GeC (germanium carbide) [P2/m] by PET-OMat-S+D3(BJ) (machine-learned potential) -> cell volume per atom 15.0 Å3/atom
Al4PAs2Sb [I-42m] by PBEsol -> cell volume per atom 23.6 Å3/atom
Sn2SeSC2N2F2 [Pmn21] by optPBE-vdW -> cell volume per atom 21.0 Å3/atom
CoAl6 [Fmmm] by EAM (force field) -> cell volume per atom 15.8 Å3/atom
Mn2Fe [C2/c] by r2SCAN -> cell volume per atom 10.2 Å3/atom
KZnP [P63/mmc] by r2SCAN -> cell volume per atom 24.2 Å3/atom [experiment: volume = 24.48 Å³/atom (diffraction)]
BaCuF6 [R-3m] by r2SCAN -> cell volume per atom 13.6 Å3/atom
TiFe2In [P4/mmm] by CHGNet 0.3.0 (machine-learned potential) -> cell volume per atom 14.6 Å3/atom
Ta2Ir5RuSi4 [I4/mmm] by MACE-MPA-0 (machine-learned potential) -> cell volume per atom 13.9 Å3/atom
AsSe2 [C2/m] by r2SCAN+rVV10 -> cell volume per atom 25.6 Å3/atom
Cd4SeTe2S [Pm] by r2SCAN -> cell volume per atom 31.1 Å3/atom
Y3PbC [Pm-3m] by PBEsol -> cell volume per atom 22.9 Å3/atom
Ti3Co [C2/m] by EAM (force field) -> cell volume per atom 16.1 Å3/atom
MgTiTa [P4/nmm] by PBEsol -> cell volume per atom 18.8 Å3/atom
V10Mo [C2/m] by MACE-MPA-0 (machine-learned potential) -> cell volume per atom 13.5 Å3/atom
Ti3MoAlCo [Amm2] by PBEsol -> cell volume per atom 14.6 Å3/atom
BaSrGa2F10 [C2] by r2SCAN -> cell volume per atom 16.5 Å3/atom
PdTa2S4Se2 [C2/m] by rev-vdW-DF2 -> cell volume per atom 20.2 Å3/atom
Hf2ZrTi7Zn10 [I4mm] by PBEsol -> cell volume per atom 15.7 Å3/atom
BaMgZr2O6 [I-42m] by r2SCAN -> cell volume per atom 13.3 Å3/atom
TeS [C2] by vdW-DF3-opt1 (remark: doubtful: it relaxed to a cell whose proportions differ from the given one's by over 8%) -> cell volume per atom 26.8 Å3/atom
Ca2Pt3Cu [R-3m] by optB88-vdW -> cell volume per atom 18.5 Å3/atom
Ag3ScAl2O6 [C2/m] by BEEF-vdW -> cell volume per atom 12.4 Å3/atom
Nb2Mo2O11 [R-3m] by MACE-MPA-0+D3(BJ) (machine-learned potential) -> cell volume per atom 16.9 Å3/atom